Computed values

Crystal & Space group & System & experiment & Theory & Result \\
\hline
GeAsSe & No. 52 & biaxially strained by +2.25% in the (001) plane, cell otherwise fixed & - & CAM-B3LYP & calculated smallest direct gap 4.952 eV \\
AgLaSrS$_2$Se & No. 63 & - & - & evGW@r2SCAN & calculated smallest direct gap 3.447 eV \\
KSeO$_4$ & No. 2 & ε_[100] = +1.5%, uniaxial & - & HSE06 & calculated smallest direct gap 5.702 eV; energy relative to the unstrained cell 0.125 meV/atom; uniaxial stress, positive in tension 0.241 GPa \\
BaP & No. 187 & - & - & HSE06 & calculated smallest direct gap 1.254 eV \\
SeS & P1 & at 3 GPa & - & r2SCAN+D4 & calculated smallest direct gap 1.861 eV \\
ordered Ga$_{0.375}$Al$_{0.625}$As & No. 8 & ε_[001] = +2.25%, uniaxial & - & WC & calculated smallest direct gap 0.921 eV \\
ZrAl$_2$BaO$_6$ & No. 155 & external pressure of 12 GPa & - & HSE06@PBE & calculated smallest direct gap 5.016 eV \\
chalcopyrite copper aluminum ditelluride & - & - & band gap 2.06 eV (chalcopyrite, 300 K) & HSE06 & calculated smallest direct gap 2.211 eV \\
AgAuAl2S4 & P2221 & - & - & LDA & calculated smallest direct gap 1.417 eV \\
Ruddlesden-Popper strontium orthotitanate & No. 139 & - & - & HSE06 & calculated smallest direct gap 3.691 eV \\
AlB$_3$N$_4$ & No. 8 & - & - & HLE17 & calculated smallest direct gap 3.726 eV \\
Ca$_2$Sr$_2$Sb$_2$S & No. 139 & applied [001]–[110] shear of +6.75% & - & LDA & calculated smallest direct gap 0.979 eV \\
C$_{14}$H$_{10}$N$_4$O$_4$ & No. 2 & external pressure of 0.5 GPa & - & DSH & calculated smallest direct gap 6.625 eV \\
AlCoSc$_2$O$_6$ & No. 146 & - & - & HSE06 & calculated smallest direct gap 4.299 eV \\
NbAlPb$_2$O$_6$ & No. 225 & ε_[110] = +2.4%, uniaxial & - & HSE06 & calculated smallest direct gap 3.472 eV; hole mass (harmonic mean over directions) 0.406 m_e; energy relative to the unstrained cell 5.194 meV/atom; uniaxial stress, positive in tension 5.973 GPa \\
SnCoTiLi & No. 216 & - & - & HSE06 & calculated smallest direct gap 2.133 eV; hole mass (harmonic mean over directions) 1.079 m_e; shear modulus (Hill average) 78.89 GPa; Young's modulus (Hill average) 198.6 GPa; elastic constant C11 232.3 GPa; elastic constant C12 89.67 GPa \\
InScSi$_2$O$_7$ & No. 74 & under biaxial strain of -3% in the (001) plane & - & HSE12s & calculated smallest direct gap 5.701 eV \\
Sn4Se3Te & - & sheet, +1.5% biaxial strain in its plane & - & PBEsol & calculated smallest direct gap 0.700 eV \\
Ga$_2$SeTe$_2$ & No. 44 & ε_[100] = +2.25%, uniaxial & unstrained Ga2SeTe2 (defect zincblende with ordered vacancy planes, F-43m): band gap 1.22 eV (optical transmission and reflectance) & PBEsol & calculated smallest direct gap 0.911 eV \\
RbSc2TlSe4 & P-6m2 & on the lattice of RbY2TlSe4 & - & LDA & calculated smallest direct gap 1.518 eV \\
C$_2$Br$_3$N & No. 36 & external pressure of 3 GPa & - & rVV10 & calculated smallest direct gap 1.984 eV \\
Al2Hf2O7 & C2/m & - & - & GW (G0W0 from PBEsol) & calculated smallest direct gap 5.407 eV \\
Ta3NbO10 & Cm & +1.6% biaxial strain in the (001) plane & - & GW (G0W0 from r2SCAN) & calculated smallest direct gap 3.077 eV \\
ordered Mg$_{0.125}$Zn$_{0.875}$O & No. 8 & under biaxial strain of +0.8% in the (100) plane & - & HSE06@PBE & calculated smallest direct gap 2.820 eV \\
Ac2OH4 & R-3m & - & - & HSE06 & calculated smallest direct gap 4.071 eV; shear modulus (Hill average) 32.40 GPa; Young's modulus (Hill average) 85.84 GPa; elastic constant C11 154.0 GPa; elastic constant C12 83.44 GPa; elastic constant C13 34.92 GPa \\
layered perovskite Ta$_2$SrK$_2$O$_7$ & - & [110] axis strained by -3%, remaining dimensions unchanged & - & DD-RSH-CAM & calculated smallest direct gap 5.734 eV \\
C$_{24}$H$_{28}$N$_2$O$_4$ & No. 15 & external pressure of 1 GPa & - & HSE06+D3(BJ) & calculated smallest direct gap 2.279 eV; hole mass (harmonic mean over directions) 3.213 m_e \\
ordered GaSe$_{0.5}$S$_{0.5}$ & No. 187 & - & - & GW (G0W0 from PBEsol) & calculated smallest direct gap 2.171 eV \\
AlGa$_2$B$_2$P$_5$ & No. 160 & ε_[0001] = -2%, uniaxial & - & TM & calculated smallest direct gap 0.847 eV \\
SnGeSTe & Pm & -3% uniaxial strain along [010] & - & rev-vdW-DF2 & calculated smallest direct gap 0.714 eV \\
C$_{18}$H$_{16}$O$_4$S$_2$ & No. 14 & external pressure of 2 GPa & - & M11 & calculated smallest direct gap 8.081 eV \\
Cu$_4$CaSrO$_4$ & No. 119 & - & - & B1WC & calculated smallest direct gap 2.902 eV \\